Q: What does PBE give for MnBiO3 (space group #99)?
A: The density is 8.229 g/cm³, the mean distance to the nearest neighbour is 2.038 Å, the lattice constant a is 3.894 Å, the lattice constant c is 4.151 Å and the mean distance from the Mn site to its 5 nearest neighbours is 1.961 Å.
Measurements on MnBiO3 (perovskite) find a density of 8.43 g/cm³ (from unit-cell volume).

Q: What does PBEsol give for W2MoSi6 (space group C222)?
A: The lattice constant a is 4.576 Å, the lattice constant b is 7.933 Å, the lattice constant c is 6.594 Å, the density is 8.771 g/cm³, the mean distance to the nearest neighbour is 2.556 Å and the shortest distance from W to its first shell of neighbours is 2.571 Å.

Q: What does revPBE give for NiPtSi (space group #194)?
A: The lowest optical phonon at the zone centre (negative if imaginary) is -76.79 cm⁻¹.

Q: What does r2SCAN+rVV10 give for MoSnSSe3 (space group #156)?
A: The density of states within about 0.2 eV of the Fermi level is 0.293 states/eV per atom.

Q: What does vdW-DF-cx give for 2H-Si0.5Ge0.5 (biaxial ε∥ = +2.4%, (0001) plane) (remark: without LO-TO splitting)?
A: The top optical phonon is 389 cm-1.
Measurements on Si0.5Ge0.5 (diamond-type random alloy, Fd-3m) find a highest zone-centre phonon of 490 cm⁻¹ (film, 300 K, Raman scattering).

Task: estimate the r2SCAN+rVV10 result for Zr2Ta2C3Si (space group #160) (remark: doubtful: it includes the strain energy of another functional's geometry).
Answer: energy of formation -0.75 eV/atom

Task: estimate the PET-MAD-S 1.6 (machine-learned potential) result for Al5Nb (space group #164).
Answer: bulk modulus 99 GPa

Q: What does PBEsol give for wurtzite AlSb (space group #186)?
A: The volume is 29.3 Å³/atom.
Measurements on AlSb (F-43m) find a volume of 28.86 Å³/atom (diffraction).

Q: What does PBE give for ordered Mg0.5Zn0.5Cl2 (space group #65)?
A: The calculated smallest direct gap is 3.297 eV.

Task: estimate the PBEsol result for CuCo2Ru (space group #8) (ε_biax = +3% in the (100) plane, all other strains zero).
Answer: density of states within about 0.2 eV of the Fermi level 1.309 states/eV per atom, mean Fermi velocity 2.187 10⁵ m/s, spin polarisation near the Fermi level -34.43 % and largest spin moment on one atom 1.735 μB

Task: estimate the PET-OMat-S (machine-learned potential) result for CoTi (space group #221) (biaxial ε∥ = -0.75%, (001) plane).
Answer: volume 13.2 Å³/atom

Task: estimate the rVV10 result for aleksite (Bi2PbS2Te2).
Answer: shear modulus (Hill average) 21.04 GPa, Young's modulus (Hill average) 53.20 GPa, elastic constant C11 78.66 GPa, elastic constant C12 22.76 GPa and elastic constant C13 25.22 GPa